Calculations on the (110) facet of zinc-blende gallium phosphide (thickness t = 9.6 Å) with PBE0@PBE yield a computed lowest direct band-gap energy E_dir of 3.044 eV. When bulk GaP (F-43m) is measured, the smallest direct gap is 2.78 eV (E0 end point of the alloy series). Calculations on the neutral Cr_i defect in α-chromia (cell size N_atoms = 40) with PBEsol yield a total spin moment ms of the cell of 0.000 μB and a highest spin magnetic moment among all atomic sites of 2.109 μB. With PBEsol, we obtain for the Se_P defect in LiFeP [P4/nmm] (1 of 8 replaced) a length of lattice vector a of 3.680 angstrom, a c-axis lattice parameter of 5.862 angstrom, a mean distance between the dopant and its 4 nearest neighbours of 2.296 angstrom and a volume change per atom of 1.005 %. With PBE, we obtain for the (11-20) surface of Ga3Al2PAs4 [R3m] (8.1 Å film) a VBM depth below vacuum of 5.2 eV.